## rutile VO2
hybrid DFT (HSE06) results
cell volume per atom: 9.7 Å^3/atom
expt.: volume = 9.77 Å³/atom (diffraction)

## Al2Mo3Nb2Ta (C2, #5)
hybrid DFT (HSE06) results
cell volume per atom: 16.1 Å^3/atom

## L12 NiPt3, +6.75% shear, axes [110] and [001]
hybrid DFT (HSE06) results
net magnetic moment μ: 0.47 μB/atom

## Ta2O5 (Pmmn), +3% uniaxial strain along [010], other dimensions held
MN15 results
calculated minimum direct band gap: 5.889 eV
expt.: unstrained Ta2O5 (Amm2): band gap = 4.0 eV (powder, diffuse reflectance)

## CoIrV6 (Pm-3, #200)
DFT-PBEsol results
electron-phonon resistivity at 300 K: 34.8 micro-ohm cm

## Mg3Y3ZnSi2 (P-62m)
PET-OMat-S (machine-learned potential) results
elastic stiffness c44: 64.15 GPa
Poisson's ratio (Voigt–Reuss–Hill average): 0.232
isotropic aggregate V_P: 5.680 km s⁻¹
transverse acoustic velocity v_T in polycrystalline form: 3.355 km s⁻¹
elastic-constant Debye temperature T_D: 396.9 K

## Ti4GeC2P (P-6m2, #187)
PET-OMAD-S (machine-learned potential) results
lowest zone-center optical phonon frequency (negative if imaginary): 114.7 cm⁻¹

## BaSrZr2O6 (Imm2)
HISS results
remark: without LO-TO splitting
highest-frequency Γ mode without LO–TO splitting: 829 cm⁻¹

## Au3SnBi2 (I4/mmm)
SevenNet-0 (machine-learned potential) results
cell volume per atom: 25.9 Å^3/atom

## TaHf2Se3Te3 (P3m1, #156), -4.5% biaxial strain parallel to (0001), zero out-of-plane strain
r²SCAN+D3(BJ) results
remark: doubtful
DOS within ~0.2 eV of E_F: 0.409 states/eV per atom

## Al2GaScN4 (P-42m, #111), (001) biaxial strain, ε = +1.5%
DD-PBE0 results
calculated minimum direct band gap: 4.630 eV

## CsKNaP (P-3m1)
hybrid DFT (HSE06) results
remark: without LO-TO splitting
highest-frequency Γ mode without LO–TO splitting: 184 cm⁻¹

## RuMo2 (P-3m1, #164)
DFT (r2SCAN) results
cell volume per atom: 15.0 Å^3/atom

## Sn2SiGe5 (Cm, #8), +3% biaxial strain parallel to (001), zero out-of-plane strain
DFT (r2SCAN) results
avg. NN distance r_NN: 2.529 Å
shortest Sn nearest-neighbour distance: 2.662 Å
d_max from Sn to its first coordination shell: 2.697 Å

## In2AlMg (I-4m2, #119), (001) biaxial strain, ε = +3%
DFT (r2SCAN) results
DOS within ~0.2 eV of E_F: 0.375 states/eV per atom
mean Fermi velocity ⟨v_F⟩: 12.87 10⁵ m/s
mean in-plane normal stress in the tension-positive convention: 1.121 GPa

## Si4CGe3 (Amm2)
BLYP results
DOS within ~0.4 eV of E_F: 0.091 states/eV per atom